When TaWS2Se2 in P3m1, no. 156 (+1.5% uniaxial strain along [11-20]) is calculated with DFT (PBE), the computed energy gap is 0.00 eV. We ran DFT (PBEsol) on W2As3 in C2/m and found that its lattice parameter a is 13.31 angstrom, its lattice constant b is 3.260 angstrom, its unit-cell edge length c is 9.570 angstrom, its mass per unit volume is 11.51 g/cm^3, its mean nearest-neighbour distance is 2.517 angstrom and its β (conventional cell) is 124.5 °. As measured, it has a = 13.322, b = 3.277, c = 9.593 Å (295 K, powder XRD, on the paper's own axes). We ran DFT (r2SCAN) on ordered Hf0.5Zr0.25Ti0.25O2 in P2, no. 3 and found that its computed energy gap is 3.47 eV. We ran DFT (PBE) on cadmium metastannate (CdSnO3) in C2/m, no. 12 and found that its CBM effective mass is 0.17 m0.